First-principles data

crystal & symmetry & measured & theory & E$_{form}$ [eV/atom] \\
\hline
BiSb$_2$Te$_3$ & P$\bar{3}$m1 & - & rev-vdW-DF2 & -0.14 \\
Bi$_2$MgSe$_4$ & R$\bar{3}$m & - & r2SCAN+rVV10 & -0.72 \\
Sc$_2$PdAl & P4/mmm & - & r²SCAN & -0.70 \\
NbV2C2 & R-3m & - & r²SCAN & -0.57 \\
NiMn$_2$V$_3$(AsO$_4$)$_6$ & R3 & - & r2SCAN+U & -1.74 \\
ordered Mg$_2$In$_{2.5}$Ga$_{0.5}$ & P$\bar{1}$ & - & r²SCAN & -0.09 \\
CeIr$_2$P$_2$ & P4/nmm & - & r²SCAN & -1.15 \\
CrAl$_7$ & Cmmm & CrAl7 (θ, C2/m): formation enthalpy -107 kJ/mol & r²SCAN & -0.06 \\
AgHg$_2$GaS$_4$ & Pmn2$_1$ & - & HSE06 & -0.44 \\
GaVO$_3$ & P6$_3$/mmc & - & r2SCAN+U & -2.29 \\
thiospinel CuIr$_2$S$_4$ & Fd$\bar{3}$m & - & r2SCAN+rVV10 & -0.49 \\
BaNb$_8$O$_{14}$ & Pbam & - & r²SCAN & -2.78 \\
Ba(ClO3)2 & Fdd2 & Ba(ClO3)2 (phase not stated): formation enthalpy -181.7 kcal/mol (298 K) & r2SCANh & -0.85 \\
BaLaO & P4/nmm & - & r²SCAN & -2.03 \\
SrMo$_2$O$_4$(AsO$_4$)$_2$ & P2$_1$/c & - & r²SCAN & -1.98 \\
Ag$_2$HgGeSe$_4$ & I$\bar{4}$2m & - & r2SCAN+rVV10 & -0.22 \\
Cs$_2$Zr(BO$_3$)$_2$ & R$\bar{3}$m & - & r²SCAN & -2.79 \\
ZrVAs & I4/mmm & - & r²SCAN & -0.98 \\
Ba$_2$Cd$_3$Sn & Fmmm & - & r²SCAN & -0.51 \\
Pr$_9$Ga$_4$ & I4/m & - & r²SCAN & -0.44 \\
TaPd$_3$ & Pm$\bar{3}$m & TaPd3 (I4/mmm): formation enthalpy -144.4 kJ/mol (direct synthesis calorimetry at 1473 K) & r²SCAN & -0.29 \\
Cu$_2$BeSnTe$_4$ & I$\bar{4}$ & - & HSE06+D3 & -0.24 \\
ScHf$_3$N$_4$ & Pm$\bar{3}$m & - & r²SCAN & -2.01 \\
CeV$_2$O$_5$ & Pbam & - & r²SCAN & -3.07 \\
Sr2Fe(CN)2 & Ibam & - & r²SCAN & -0.61 \\
Dy$_6$NpO$_{12}$ & R$\bar{3}$ & - & r²SCAN & -3.82 \\
tetraindium triselenide & Pnnm & - & HSEsol & -0.51 \\
Sc$_6$Fe$_2$In & Immm & - & r²SCAN & -0.17 \\
Cs$_5$Te$_3$ & I4/m & - & HSEsol & -1.12 \\
BaZnOSe & P63mc & - & r²SCAN & -1.97 \\
TaRhGa & P$\bar{6}$2m & - & r²SCAN & -0.57 \\
ordered In$_2$Se$_{0.5}$S$_{2.5}$ & Pmmn & - & r2SCAN+rVV10 & -0.69 \\